Calculated properties

r2SCAN meta-GGA predicts that KB$_{4}$O$_{6}$F in R3 has a volume of 16.7 Å³ per atom. DFT (PBEsol) predicts that ThIr$_{3}$B$_{2}$ in P6/mmm has a volume of 13.7 Å³ per atom. As measured, it has a volume of 13.84 Å³/atom (diffraction). r2SCAN+rVV10 predicts that CaMgP2Se6 in R3 has a volume of 25.4 Å³ per atom. r2SCAN+rVV10 gives NaLiPb2 in R-3m a volume of 25.7 Å³ per atom. r2SCAN meta-GGA predicts that Pt2ZnIn2Sn in P-4m2 has a volume of 20.7 Å³ per atom. r2SCAN meta-GGA gives V$_{6}$GaSi in Pm$\bar{3}$ a volume of 13.1 Å³ per atom. HSE06 hybrid DFT gives Na$_{3}$AgSe$_{2}$ in P$\bar{4}$m2 a volume of 24.6 Å³ per atom. r2SCAN meta-GGA gives Y3Zr2In3 in P63/mcm a volume of 26.5 Å³ per atom.